Simulation summary

## Nb3S4 [P-3m1], sheet, 2 layers
r2SCAN+D3(BJ)-ATM+SOC results
WF: 5.8 eV

## Co3Ti(100) surface [I4/mmm, no. 139], d_slab = 3.6 Å
r2SCAN results
remark: doubtful
magnetic moment: 0.9 Bohr magnetons per atom

## GeSiC [I41md], (110) surface, 3.6 Å film
r2SCAN results
electronic DOS in a window of about ±0.4 eV centered on the Fermi energy: 0.390 states/eV per atom

## AlB2-type ScZn2(11-20) surface, d_slab = 10.7 Å
r2SCAN+rVV10 results
WF: 4.4 eV

## Hf3Zr2S6Te4 [P1], neutral S vacancy (site 4 of 6), 30-atom cell, from the pure elements
r2SCAN results
remark: doubtful: it includes the strain energy of another functional's geometry
formation energy E_f: 3.9 eV

## MnNi5Zn6(001) surface [Immm, no. 71], d_slab = 16.9 Å
HSE06 results
electronic DOS in a window of about ±0.2 eV centered on the Fermi energy: 0.253 states/eV per atom
spin polarization near the Fermi level: -12.98 %
maximum spin magnetic moment on a single atom: 4.065 μB

## Hf3Zr2CN4 [R3m]
r2SCAN results
electronic DOS in a window of about ±0.4 eV centered on the Fermi energy: 0.276 states/eV per atom

## ordered GaP0.5Sb0.5(110) surface [I-42d, no. 122], d_slab = 8.2 Å
r2SCAN results
calculated direct band gap: 1.624 eV

## P2PdRhSr [I-4m2, no. 119]
r2SCAN results
lattice constant a: 4.174 Å
c lattice constant: 9.790 Å
theoretical density: 6.988 g cm⁻³
mean distance to the closest neighbouring atom: 2.526 Å
smallest interatomic separation: 2.267 Å

## Cu6Pt5Zn(001) surface [Immm, no. 71], d_slab = 11.4 Å
r2SCAN results
electronic DOS in a window of about ±0.2 eV centered on the Fermi energy: 0.523 states/eV per atom

## Mg2SSe4Zn3(100) surface [Imm2, no. 44], d_slab = 8.0 Å
r2SCAN+D3(BJ) results
remark: doubtful: it includes the strain energy of another functional's geometry
surface energy: 0.6 J/m^2

## O3Sr2Zn [Immm, no. 71]
GW (G₀W₀@HSE06) results
calculated widest gap in the density of states around E_F: 2.775 eV
calculated E_LUMO − E_HOMO: 2.775 eV

## MgNi3 [P63/mmc]
r2SCAN results
volume: 12 Å^3/atom

## Ag2Zn2InGa [Pm]
r2SCAN results
volume: 18 Å^3/atom

## ordered ScAs0.25Sb0.75 [Cmmm, no. 65], Ge_As, 1 in every 4 substituted
SOGGA results
remark: doubtful: it includes the strain energy of another functional's geometry
substitution energy: 1.4 eV

## AsGa6N2P3 [P3m1, no. 156], Se_As, 1 in every 4 substituted
PET-OMat-S (machine-learned potential) results
substitution energy: -0.4 eV

## AlCu4Sc [F-43m, no. 216], Zn_Al, 1 in every 4 substituted
PBEsol results
substitution energy: 0.5 eV

## Bi3Pu4Sb [Pm-3m, no. 221]
LDA results
E_form: -0.4 eV/atom

## Co2NiPd(11-20) surface [P-6m2, no. 187], d_slab = 3.8 Å
HSE06 results
remark: doubtful: the cells may be in different spin or electronic states, so their differences needn't come from the stated change
WF: 4.3 eV

## FeNiO4Sn [Imma, no. 74], Bi_Fe, 1 in every 4 substituted
r2SCAN results
remark: doubtful: the average over energy may be far from the value at the Fermi level itself, and can even change the other way
electronic DOS in a window of about ±0.4 eV centered on the Fermi energy: 0.169 states/eV per atom

## K2CdCl4 [C2/m], (100) surface, 22.9 Å film
optB88-vdW results
remark: doubtful: it includes the strain energy of another functional's geometry
surface energy: 0.3 J/m^2

## O6Sr2TeZn [C2/m, no. 12], F_O (5-fold site), 1 in every 24 substituted
HSE06 results
calculated widest gap in the density of states around E_F: 2.563 eV
calculated E_LUMO − E_HOMO: 0.000 eV
measured: undoped O6Sr2TeZn (C2/m): band gap = 4.14 eV (powder, 298 K, diffuse reflectance)

## MoRu5 [P-6m2, no. 187], Ni_Ru (site 4 of 6), 10% Ni doping
PBEsol results
electronic DOS in a window of about ±0.4 eV centered on the Fermi energy: 0.950 states/eV per atom

## CdCl3Fr [Pm-3m, no. 221], Li_Cd, 1 in every 8 substituted
PBEsol results
substitution energy: 0.3 eV

## CuPt2(001) surface [Cmcm, no. 63], d_slab = 9.7 Å
r2SCAN results
electronic DOS in a window of about ±0.2 eV centered on the Fermi energy: 0.940 states/eV per atom

## MgSc3Ir2 [P4/mmm], (110) surface, 4.4 Å film
PBEsol results
surface energy: 1.4 J/m^2

## paramontroseite vanadium dioxide
HSE06 results
magnetic moment: 0.3 Bohr magnetons per atom

## YSbS3 [P21/m], (010) surface, 10.1 Å film
HSE06 results
VBM depth below vacuum: 5.4 eV

## Ca2LaIn9 [P4/mmm], Cd substituting for In (site 4 of 4), 1 in 18
vdW-DF-C09 results
remark: doubtful: it includes the strain energy of another functional's geometry
substitution energy: 0.1 eV

## TiNiAl5 [R3m], Hf substituting for Ti, 1 in 4
PBEsol results
substitution energy: 0.2 eV

## GaRh [P2_13, no. 198]
r2SCAN results
lattice constant a: 4.822 Å
theoretical density: 10.23 g cm⁻³
mean distance to the closest neighbouring atom: 2.516 Å
average bond length from Ga to its 13 closest atoms: 2.770 Å

## BeZn2Se2Te [P3m1], (11-20) surface, 9.9 Å film
r2SCAN+D3(BJ) results
conduction band minimum below the vacuum level: 3.3 eV